Sn2Be2P3Sb (#1)
functional: HSE03
calculated band gap: 0.8 eV

Ti3CN2 (Cmcm)
functional: HISS
calculated band gap: 0.0 eV

(11-20)-oriented AlAgCo2 surface (#187), 6.7 Å slab
functional: PBEsol
calculated band gap: 0.0 eV

MgCd4O5 (I4/mmm)
functional: HSE03
calculated band gap: 1.0 eV

In2Te (C2/m), (100) surface, 12.5 Å film
functional: PBEsol
calculated band gap: 0.0 eV

BiSrO2Cl (#11)
functional: HSE06
calculated band gap: 4.7 eV
measured: BiSrO2Cl (Cmcm): band gap = 3.5 eV (powder)

Na3Ba3As2Bi, slab model of the (10-10) surface, around 7 Å in thickness, indices relative to the ordered structure's axes, outermost Ba exchanged for Sr
functional: HSE06
calculated band gap: 0.5 eV

(101)-oriented Ga5YLa4 surface (#123), 14.4 Å slab
functional: HSE12s
calculated band gap: 0.0 eV

(010)-oriented Pt2TaSe3Te3 surface (#8), 7.7 Å slab
functional: HSE06
calculated band gap: 0.4 eV

YLaNa2TeS3 (#6)
functional: HSE06
calculated band gap: 2.2 eV

Cs2Se, slab model of the (010) surface, approximately 10 Å thick, with K on the outermost Cs sites
functional: PBEsol
calculated band gap: 1.8 eV

(010)-oriented TiZrTe3 surface (#11), 3.8 Å slab
functional: r2SCAN+D3(BJ)-ATM
remark: doubtful: the gap is so narrow that the bands may be crossed or inverted
calculated band gap: 0.0 eV